Calculated properties

crystal, symmetry, experiment, theory, remark, result
CoFeF₆, "P2/m, monoclinic", -, r²SCAN+U, -, calculated electronic band gap 2.26 eV
Cu₂MnAl Heusler alloy, "Fm-3m, cubic", "bulk modulus = 109.9 GPa (300 K, from the elastic constants measured by Michelutti et al.)", r2SCAN, -, compression modulus 131 GPa
Cr₈O₂₁, "P-1, triclinic", -, r²SCAN+U, -, volume 14.0 Å³ per atom
Ni3Sb4O6F6, I-43m, "volume = 13.87 Å³/atom (293 K, diffraction)", PBE, -, volume 14.4 Å³ per atom
CsTi₂Te₃, "Cmcm, orthorhombic", -, r2SCAN, -, calculated smallest direct gap 0.71 eV
TcRhGeAs, "Pmc2₁, orthorhombic", -, PBEsol, -, magnetic moment 0.00 Bohr magnetons per atom
Li2AgI3, P-3m1, -, DD-RSH-CAM with spin-orbit coupling, -, "calculated smallest vertical gap relative to the band gap E_g, both from DD-RSH-CAM 0.39 eV"
EuOBr (europium oxybromide), "P4/nmm, tetragonal", -, r2SCAN, -, E_form -2.69 eV per atom
KPbBrF₂, "I4mm, tetragonal", -, r²SCAN+rVV10, -, density 5.54 g/cc; formation energy ΔE_cp relative to the most competing phases -19 meV per atom; cohesive energy 3.82 eV per atom
Y₂SiCl₂, "R-3m, rhombohedral", -, r²SCAN+rVV10, -, volume 26.1 Å³ per atom
LaSI, P63mc, "LaSI (orthorhombic, Pbca): density = 5.18 g/cm³ (X-ray density)", r²SCAN+D4, -, density 4.66 g/cc; formation energy ΔE_cp relative to the most competing phases 128 meV per atom
KPt3RhO8, R-3m, -, r2SCAN, -, volume 16.2 Å³ per atom
Ta2NbB6, P6/mmm, -, r2SCAN, -, volume 9.2 Å³ per atom
KInSn₂S₆, "C2/m, monoclinic", "KInSn2S6 (layered SnS2-derived, trigonal, R-3m): band gap = 2.17 eV (powder, 300 K, UV-Vis diffuse reflectance)", HSE06, -, calculated electronic band gap 2.51 eV
LuMgCd, "P6₃/mmc, hexagonal", -, r2SCAN, -, density 7.31 g/cc; formation energy ΔE_cp relative to the most competing phases 12 meV per atom; cohesive energy 2.57 eV per atom; electronic DOS g(E_F) 0.67 per eV per atom
Zr₅Sn₄, "P6₃/mcm, hexagonal", -, r2SCAN, -, magnetic moment 0.00 Bohr magnetons per atom
Ca₂CuUO₆, "P2/m, monoclinic", -, r²SCAN+U, -, E_form -2.84 eV per atom
NaLiZnCl₄, "I-4, tetragonal", -, r²SCANh, -, volume 24.4 Å³ per atom
ZrTa₂O₆, "P4₂/mnm, tetragonal", -, r2SCAN, -, magnetic moment 0.00 Bohr magnetons per atom
Er₃Pd₄Sn₄, "Immm, orthorhombic", -, PBE, -, density 9.76 g/cc; formation energy ΔE_cp relative to the most competing phases 60 meV per atom; electronic DOS g(E_F) 0.68 per eV per atom
LiYbSb, "Pnma, orthorhombic", -, r2SCAN, -, E_form -1.06 eV per atom
Sc3BN, Cmcm, -, r2SCAN, -, magnetic moment 0.07 Bohr magnetons per atom
MgH(BH₄), "I2₁2₁2₁, orthorhombic", -, G0W0 with the Bethe-Salpeter equation (from r²SCAN), "estimated for the indirect exciton, with the direct one at 5.96 eV", calculated optical gap E_opt from G_0W_0 plus the Bethe-Salpeter equation 5.37 eV
K₂Sn₂O₃, "I2₁3, cubic", -, an optimally tuned hybrid with spin-orbit coupling, -, calculated electronic band gap 2.42 eV